Simulation summary

DFT (r2SCAN) gives a neutral N vacancy in Li4ScHf2N5 (P21/m) (N-rich) an E<sub>f</sub> of 3.99 eV.
DFT (r2SCAN) predicts that trigonal Li<sub>3</sub>LaN<sub>2</sub> (P-3m1) has a mean atomic volume of 11.3 Å³/atom.
r2SCAN+D4 gives orthorhombic ZrSb<sub>3</sub> (Pmc2<sub>1</sub>) a formation energy per atom of -0.41 eV/atom.
r2SCAN+D4 gives LiBiCuSbS4 (Pmn21) a total magnetic moment per atom of 0.00 μB per atom.
r2SCAN+rVV10 predicts that the (010) surface of Cs2HfO3 (Cmce) has a surface energy of 0.25 J/m^2.
When AgBiS2 (P-3m1) is measured, the volume is 22.79 Å³/atom (diffraction). DFT (r2SCAN) gives hexagonal AgBiS<sub>2</sub> (P6<sub>3</sub>mc) a mean atomic volume of 24.6 Å³/atom.
DFT (r2SCAN) gives V2AlB8 (C2/m) a formation energy per atom of -0.36 eV/atom.
As measured, CuS (hexagonal, P63/mmc) has a formation enthalpy of -52.3 kJ/mol, or -0.271 eV/atom (298 K). r2SCAN+rVV10 gives orthorhombic CuS (Pbca) a formation energy per atom of -0.15 eV/atom.
DFT (r2SCAN) predicts that Mn2Rh4GaBi2 (Cmcm) has a calculated bandgap of 0.00 eV.
DFT (r2SCAN) predicts that orthorhombic Al<sub>2</sub>TiO<sub>5</sub> (Amm2) has a mean atomic volume of 10.2 Å³/atom.
hybrid DFT (HSE06) gives Li2ZnSe2 (Pmn21) a calculated bandgap of 3.20 eV.
r2SCAN+U gives triclinic CaFe<sub>15</sub>InSi<sub>15</sub>O<sub>48</sub> (P1) (remark: the magnetic order is undecided) a total magnetic moment per atom of 0.00 μB per atom.
band alignment in G0W0 (on r2SCAN's bands) gives orthorhombic MgZnO<sub>2</sub>(010) surface (Pmc2<sub>1</sub>) (atoms: as cut) an E<sub>vac</sub> − E<sub>VBM</sub> at the G0W0 level of 7.67 eV and a depth of the G0W0 quasiparticle conduction band edge below the vacuum level of 2.93 eV.
DFT (r2SCAN) gives triclinic AuTaN<sub>2</sub> (P-1) a mean atomic volume of 13.3 Å³/atom.
DFT (r2SCAN) predicts that orthorhombic ZrGa<sub>4</sub> (Cmmm) has a total magnetic moment per atom of 0.00 μB per atom.
DFT (r2SCAN) predicts that Heusler Co<sub>2</sub>TiGe has an average energy of a set of vacancies of 1.13 eV.
r2SCAN+rVV10 gives Ti3Au2ZnAl6 (P4/mmm) a total magnetic moment per atom of 0.00 μB per atom.
r2SCAN+rVV10 gives Co2ZnGa4Si (P2) a formation energy per atom of -0.17 eV/atom.
DFT (r2SCAN) predicts that cubic NaTi<sub>7</sub>N<sub>8</sub> (Fm-3m) has a modulus of rigidity of 199 GPa and an elastic modulus (E) of 478 GPa.
the study of adsorption in the RPA (on RPBE's orbitals and structures) predicts that tetragonal NbRh<sub>4</sub>Be<sub>3</sub>(112) surface (P4/mmm) has an E<sub>top</sub> − E<sub>other</sub> for CO (RPA, most favorable other site) of -0.15 eV.
r2SCAN+rVV10 gives cubic Mg<sub>4</sub>Al<sub>6</sub>Te<sub>13</sub> (I-43m) a total magnetic moment per atom of 0.00 μB per atom.
DFT (r2SCAN) predicts that Ni2PtCuSi4 (Pm) (no spin) has a theoretical density of 7.73 g/cm³, a cohesive energy of 5.05 eV/atom and an electronic density of states at the Fermi level N(E<sub>F</sub>) of 0.315 per eV per atom.
DFT (r2SCAN) gives cubic Ni<sub>2</sub>GaAl(331) surface (Fm-3m) (no spin) a surface energy of 1.72 J/m^2.
DFT (r2SCAN) gives orthorhombic V<sub>5</sub>GaC<sub>2</sub> (Immm) a total magnetic moment per atom of 0.00 μB per atom.
DFT (r2SCAN) predicts that cubic Hf<sub>2</sub>RePt (Fm-3m) has a compression modulus of 207 GPa.
hybrid DFT (HSE06) predicts that W9TeO30 (Pmma) has a total magnetic moment per atom of 0.00 μB per atom.
HSEsol predicts that monoclinic CuMg<sub>30</sub>BSe<sub>32</sub> (C2) has a mean atomic volume of 25.2 Å³/atom.
G0W0@r2SCAN, before the exciton predicts that K5LaBi4Te10 (C2/m) has a calculated fundamental gap from G0W0 without electron–hole interaction of 2.26 eV.
DFT (PBEsol) gives monoclinic Lu<sub>8</sub>O<sub>11</sub> (Cc) a compression modulus of 143 GPa.
DFT (r2SCAN) predicts that Y23CuAl8O48 (Pm) has a theoretical density of 4.92 g/cm³, an energy relative to competing phases of 34 meV atom⁻¹ and a cohesive energy of 6.92 eV/atom.
r2SCANh gives triclinic Lu<sub>15</sub>AgTi<sub>7</sub>WO<sub>40</sub> (P1) a calculated bandgap of 2.28 eV.
DFT (r2SCAN) predicts that trigonal KNb<sub>12</sub>C<sub>8</sub>Se<sub>8</sub> (P3m1) has a theoretical density of 5.97 g/cm³, an energy relative to competing phases of 49 meV atom⁻¹, a cohesive energy of 6.31 eV/atom and an electronic density of states at the Fermi level N(E<sub>F</sub>) of 0.37 per eV per atom.